Computed values

MS2 run on In2Cu2Ag2Au3 (P3m1) (remark: doubtful: it includes the strain energy of another functional's geometry) finished: ΔE_f = -0.09 eV/atom
PET-OMat-S (machine-learned potential) run on SiGe (P2/c) finished: cell volume per atom = 17.4 Å3/atom
PBE run on O'3-NiNaO2 (C2/m) (remark: not the ground state) finished: cell volume per atom = 10.2 Å3/atom; vs lab value: volume = 9.98 Å³/atom (diffraction)
LDA run on RhRu2 (C2/c) finished: lattice parameter a = 8.023 angstrom, cell parameter along the b axis = 4.635 angstrom, cell parameter along the c axis = 5.018 angstrom, theoretical density = 12.86 g/cm³, nearest-neighbor distance averaged over all atoms = 2.617 angstrom, angle between the a and c axes of the conventional cell = 122.4 deg
rVV10 run on SnReS4 (P-6m2), at 1 GPa finished: lattice parameter a = 3.467 angstrom, cell parameter along the c axis = 11.76 angstrom, theoretical density = 5.879 g/cm³, nearest-neighbor distance averaged over all atoms = 2.528 angstrom, ⟨d_NN⟩ (Sn site, 6-fold coordination) = 2.600 angstrom
r2SCAN run on InGaAl2P4 (Pm), +1.5% uniaxial strain along [010] finished: cell volume per atom = 21.8 Å3/atom
LDA run on Ru4C (Pm-3m) finished: DOS at the Fermi level = 1.223 states/eV per atom
PBEsol run on auricupride (Cu3Au) finished: ΔE_f = -0.05 eV/atom; vs lab value: formation enthalpy = -26.8 kJ/mol, or -0.0694 eV/atom (L12)
RPBE run on TiP (P6_3/mmc) finished: ΔE_f = -1.19 eV/atom; vs lab value: formation enthalpy = -283 kJ/mol, or -1.47 eV/atom (hexagonal, 298 K)
PBEsol0 run on GaAs finished: computed minimum direct energy gap = 1.348 eV; vs lab value: band gap = 1.42 eV (298 K, direct)
r2SCAN run on NbTa (Cmmm) finished: DOS at the Fermi level = 1.336 states/eV per atom, average band velocity magnitude at E_F = 5.654 10⁵ m/s, polycrystalline shear modulus in the Voigt-Reuss-Hill approximation = 50.69 GPa, E_Hill = 139.6 GPa, ν (Hill average) = 0.377, polycrystalline longitudinal sound velocity = 4.508 km s⁻¹
PBEsol run on hexagonal WN (P-6m2), (11-20) biaxial strain, ε = -1% (remark: without LO-TO splitting) finished: ω_max(Γ) = 502 cm^-1
SevenNet-l3i5 (machine-learned potential) run on Co3TaTi2 (P4/mmm) finished: ΔE_f = -0.32 eV/atom
HSE06@PBE run on monoclinic HfO2, +3% axial strain in the [100] direction finished: computed minimum direct energy gap = 5.756 eV; vs lab value: unstrained HfO2 (monoclinic, P21/c): smallest direct gap = 5.61 eV (powder, 300 K, diffuse reflectance)
PBE+D3(BJ) run on Hg2Zn3S4Se (Imm2) finished: computed minimum direct energy gap = 0.522 eV
PET-OMat-S+D3(BJ) (machine-learned potential) run on zinc-blende InAs (F-43m), +1.5% uniaxial strain along [111], other dimensions held (remark: without LO-TO splitting) finished: ω_max(Γ) = 205 cm^-1; vs lab value: unstrained InAs (F-43m): highest zone-centre phonon = 216.3 cm⁻¹ (Raman line scan)